cubic Hf₂MoFe in Fm3̄m / HSE06 / lowest optical phonon frequency at Γ (imaginary shown as negative) 147.9 1/cm
Ta₂AlC MAX phase in P6₃/mmc, (101̄0) in-plane biaxial strain of +2.4% / LDA / average DOS within approximately ±0.2 eV of the Fermi level 0.354 states/eV per atom
monoclinic Sc₂AlN₃ in C2/m / PBEsol / computed direct band gap 1.239 eV
C in Fd-3m, +2.4% uniaxial strain along [111] / r2SCAN / computed direct band gap 5.280 eV; vs measured: unstrained C (diamond, Fd-3m): smallest direct gap = 7.3 eV (298 K)
cubic Ba₃La in Fm3̄m / WC / average DOS within approximately ±0.2 eV of the Fermi level 1.244 states/eV per atom / mean carrier speed at the Fermi energy 2.753 10⁵ m/s / polycrystalline shear modulus in the Voigt-Reuss-Hill approximation 11.39 GPa / Young's modulus (Voigt–Reuss–Hill average) 27.28 GPa / C11 24.56 GPa / C12 10.22 GPa
hexagonal lanthanum aluminum germanide in P6/mmm / PBEsol / electron-phonon resistivity at 300 K 54.0 μΩ cm; vs measured: LaAlGe (body-centred tetragonal, LaPtSi type, I41md): resistivity = 68 μΩ cm (single crystal, 300 K)
rhombohedral Sc₂LiCuO₄ in R3̄m, 2/2 SL / PBEsol / E_f -2.68 eV atom⁻¹
tetragonal Ta₃Au₂ in I4/mmm / PBEsol / E_f -0.18 eV atom⁻¹
rhombohedral barium zirconium trisulfide in R3̄c / r²SCANh / computed band gap E_g 1.79 eV; vs measured: BaZrS3 (orthorhombic perovskite, Pnma): band gap = 1.96 eV (single crystal, 80 K, photoluminescence)
Ba2MgCdGa6 in C222 / r2SCAN / calculated density 5.825 g/cm3 / mean nearest-neighbour distance 2.840 Å / lattice constant a 6.446 Å / cell length b 11.38 Å / c lattice constant 6.448 Å / average bond length from Mg to its 4 closest atoms 2.749 Å
Ti2NbAlC2 in P3m1 / rMS-RPBEl / average DOS within approximately ±0.4 eV of the Fermi level 0.316 states/eV per atom
PdPb2 in I4/mcm, on the lattice of PdIn2 / PBEsol / computed band gap E_g 0.00 eV; vs measured: unstrained PdPb2 (C16, I4/mcm): band gap = 0 eV (a metal, no gap)